{"formula": "orthorhombic CsClF2", "sg": "Pnnm, No. 58", "case": "V_Cl⁰, calculated in a cell of 32 atoms", "xc": "HISS", "calculated largest E_g near the Fermi energy [eV]": 5.636, "calculated gap between the highest occupied and lowest unoccupied levels [eV]": 0.025, "cell spin magnetic moment [μ_B]": 1, "largest local spin magnetic moment μ_spin [μ_B]": 0.459}
{"formula": "tetragonal Ag2InBSe4", "sg": "I-4, No. 82", "case": "Ti_In, 1-in-4 replacement", "xc": "r²SCANh", "calculated largest E_g near the Fermi energy [eV]": 1.412, "calculated gap between the highest occupied and lowest unoccupied levels [eV]": 1.412, "cell spin magnetic moment [μ_B]": 1, "largest local spin magnetic moment μ_spin [μ_B]": 0.893}
{"formula": "wolframite NiWO4", "experiment": "band gap 2.97 eV (wolframite), ordered moment 2.25 μB (single crystal, for Ni, single-crystal neutron diffraction)", "xc": "HSE06", "remark": "not the ground state", "calculated largest E_g near the Fermi energy [eV]": 3.440, "calculated gap between the highest occupied and lowest unoccupied levels [eV]": 3.440, "largest local spin magnetic moment μ_spin [μ_B]": 1.731}
{"formula": "tetragonal MgAg2SiS4", "sg": "I-42m, No. 121", "case": "Mg_Si⁰, calculated in a cell of 32 atoms", "xc": "HSE06", "calculated largest E_g near the Fermi energy [eV]": 1.997, "calculated gap between the highest occupied and lowest unoccupied levels [eV]": 0.000, "largest local spin magnetic moment μ_spin [μ_B]": 0.169}